Simulation summary

LaLuO3 (lanthanum lutetium oxide) in P3m1, +0.8% equibiaxial strain in (11-20)
functional: vdW-DF-C09
remark: doubtful
conduction-band effective mass: 1.13 m_e

LaOsAl4 in Pmma, +2.4% biaxial strain in the (010) plane, other dimensions held
functional: DFT-PBEsol
remark: doubtful
energy difference ΔE with respect to the unstrained lattice: 13.66 meV atom⁻¹

wolframite-type magnesium molybdate
functional: TPSS
strong optical absorption onset E_onset at 10 μm⁻¹: 2.937 eV
reflectivity at 589 nm: 21.22 %
index of refraction at 589 nm: 2.708
extinction coefficient at 589 nm: 0.000
index of refraction at 193 nm: 1.972
extinction coefficient at 193 nm: 0.701
lab value: MgMoO4 (C2/m): refractive index 1.83 (powder, at 589 nm, middle principal value, grain immersion in white light)

Pd2Fe7 in P-3m1
functional: SevenNet-l3i5 (machine-learned potential)
lowest zone-center optical phonon frequency (negative if imaginary): 68.57 cm-1